DFT results

cubic CaLa₂O₄ [No. 227] / CAM-B3LYP / computed direct band gap: 8.563 eV / G_Hill: 41.75 GPa / E_VRH: 109.5 GPa / single-crystal elastic constant C11: 144.4 GPa / single-crystal elastic constant C12: 72.61 GPa / single-crystal elastic constant C44: 46.20 GPa
TeSe3O [P1], +4.5% uniaxial strain along [010] / mTASK / computed direct band gap: 1.917 eV
monoclinic SbGaCl₆ [No. 5] / evGW@r2SCAN / computed energy gap: 5.42 eV
cubic Sn₃Ge₅ [No. 215] / GFN1-xTB (tight binding) / lowest ω_opt(Γ) (< 0 if imaginary): 34.19 1/cm
orthorhombic Ta₂CoB₂ [No. 71] / r2SCAN / formation energy from the elements: -0.68 eV/atom
Ca4RuO6 [R-3c], -1.6% uniaxial strain along [0001] / r2SCAN / a-axis lattice constant: 9.420 angstrom / cell parameter along the c axis: 10.91 angstrom / volumetric mass density: 4.245 g/cm3 / average nearest-neighbour interatomic distance: 2.140 angstrom / smallest first-neighbour distance of oxygen: 2.014 angstrom / longest O bond length in the first coordination shell: 2.014 angstrom
cubic CdPtSn [No. 216] / PBEsol / incompressibility: 109 GPa
trigonal SnTaVS₆ [No. 162] / HSE12s (remark: not the ground state) / net spin moment: 0.15 μB per atom
tetragonal K₂BrI [No. 123] / PBEsol / single-crystal elastic constant C13: 4.00 GPa / single-crystal elastic constant C33: 33.41 GPa / single-crystal elastic constant C44: 4.03 GPa / VRH Poisson's ratio: 0.282 / aggregate compressional wave velocity V_P: 2.768 km/s / transverse sound velocity v_t of the polycrystalline aggregate: 1.525 km/s
orthorhombic Al₄N₂PSb [No. 38] / PBEsol / formation energy from the elements: -0.51 eV/atom
Pb3Cd2S2Te3 [Cm] / PBEsol / volume: 27.7 Å³ per atom
orthorhombic ZnGaSnBi₃ [No. 44], +2.25% shear strain between [001] and [100] / HSE06 / D(E) averaged from about 0.2 eV below to about 0.2 eV above E_F: 0.072 states/eV per atom / strain energy: 1.368 meV per atom / shearing stress: 0.574 GPa
Cu2CdSnSe4 [Amm2] / r2SCAN / volume: 24.8 Å³ per atom [measured: Cu2CdSnSe4 (I-42m): volume 24.26 Å³/atom (diffraction)]
Hf2ZrNbO8 [P-42m] / LDA / D(E) averaged from about 0.4 eV below to about 0.4 eV above E_F: 0.412 states/eV per atom
tetragonal GdSc₂ZnN [No. 123] / LDA+U / D(E) averaged from about 0.2 eV below to about 0.2 eV above E_F: 0.788 states/eV per atom / near-E_F spin polarization: -19.92 % / largest local spin magnetic moment μ_spin: 6.963 Bohr magnetons
rhombohedral BiWN₃ [No. 161] / HSE06 / computed direct band gap: 2.316 eV